First-principles data

| Compound | Space group | Case | Functional | Remark | Result | expt. |
|---|---|---|---|---|---|---|
| K2HoF5 | Pnma | - | r²SCAN+rVV10 | 4f moments left out | total magnetic moment per atom 0.0 Bohr magnetons per atom | - |
| HgCd2S3 | Cc | neutral sulfur-site vacancy (V_S) | r²SCAN+rVV10 | - | change in total supercell magnetisation on introducing a vacancy 0.00 μB | - |
| Heusler Pd2ZrIn | - | - | DFT (r2SCAN) | - | shear modulus 36 GPa; Young modulus 99 GPa | - |
| DyCuSn | P63mc | - | DFT (r2SCAN) | - | calculated density 8.96 g/cm3; decomposition energy (negative if stable) -84 meV per atom; total DOS at the Fermi energy 0.12 per eV per atom | - |
| Sr5Sb2O2 | Ima2 | substitutional nitrogen on the oxygen site (N_O) | r²SCAN+rVV10, against HSE06's band edges | - | depth of the deepest CTL from the closest band edge 0.48 eV; acceptor transition level relative to the valence band maximum 0.48 eV; classical capture barrier height in the configuration coordinate diagram 0.72 eV; photon energy at the acceptor emission maximum 1.09 eV | - |
| AgZnGaTe3 | Cm | neutral silver-site vacancy (V_Ag) | r²SCAN+rVV10 | - | change in total supercell magnetisation on introducing a vacancy 0.00 μB | - |
| Ruddlesden–Popper Ca3Mn2O7 | Cmc21 | - | r²SCAN+U+rVV10 | - | K0 170 GPa | - |
| In5Bi2Te | I4/mcm | - | RPBE | on (110) | zero-charge potential calculated with the RPBE functional -0.90 V; double-layer capacitance (RPBE) 19.3 μF/cm² | - |
| La8Ir24Ga15As | Cmm2 | - | r²SCAN, from the elastic constants | - | polycrystalline P-wave velocity VP 4.78 km/s; polycrystalline shear wave velocity vs 2.62 km/s; θD from the elastic constants Cij 334 K | - |
| Ta3Al | Pm-3n | elements: metals | DFT (r2SCAN) | - | E_form of the lowest-energy stoichiometric antisite pair -0.27 eV | - |
| α-phosphorus sesquisulfide | Pnma | - | the Bethe-Salpeter equation (on r²SCAN's bands) | - | lowest singlet exciton binding energy from the Bethe–Salpeter equation 0.881 eV; energy spacing from the lowest singlet exciton (S1) to the first nondark one 16 meV; energy of the lowest singlet exciton relative to the lowest triplet 261.9 meV | - |
| Sr5Ga2Bi | I4/mcm | - | r²SCAN+rVV10 | - | formation energy -0.6 eV/atom | - |
| Zr4PbC2 | Cmcm | - | DFT (r2SCAN) | - | total magnetic moment per atom 0.0 Bohr magnetons per atom | - |
| CdIn3AsTe4 | P1 | - | hybrid DFT (HSE06) | - | computed Eg (direct) 1.35 eV; computed band gap including spin-orbit coupling 1.09 eV | - |
| Nb2Ir | P42/mnm | (001) surface | r²SCAN+rVV10 | - | workfunction 4.1 eV | - |
| BaPtZn | Pnma | - | DFT (r2SCAN) | - | total magnetic moment per atom 0.0 Bohr magnetons per atom | - |
| Lu5NiPb3 | P63/mcm | - | r²SCAN+rVV10 | - | formation energy -0.6 eV/atom | - |
| VBe8Si7As12P4 | P1 | - | r²SCANh | - | total magnetic moment per atom 0.0 Bohr magnetons per atom | - |
| Ta3Se2 | I4/mmm | - | rev-vdW-DF2 | - | atomic volume 19 Å³ per atom | - |
| Ce3As2S | Immm | - | DFT (r2SCAN) | the magnetic order is undecided | largest site-resolved magnetic moment 1.00 μB; μ0M 0.00 T; magnitude of the spin polarisation of the Fermi-level density of states 0.00 %; energy by which FM order is favored over the best competing order -2 meV per magnetic atom | - |
| ordered Ba0.25Sr0.75TiO3 | Im-3m | - | G0W0 from r²SCAN | - | quasi-particle gap from single-shot GW 3.62 eV | Ba0.25Sr0.75TiO3 (alloy, Pm-3m): band gap 3.4 eV (film, UV-vis spectrophotometry) |
| 6-manganese tetraphosphide | P-1 | - | DFT (r2SCAN) | - | shear modulus 126 GPa; Young modulus 294 GPa | - |
| NaLi2Bi | Fm-3m | - | r²SCAN+rVV10 | - | shear modulus 23 GPa; Young modulus 54 GPa | - |
| NiZnGa4 | I4/mcm | - | DFT (r2SCAN) | - | total magnetic moment per atom 0.0 Bohr magnetons per atom | - |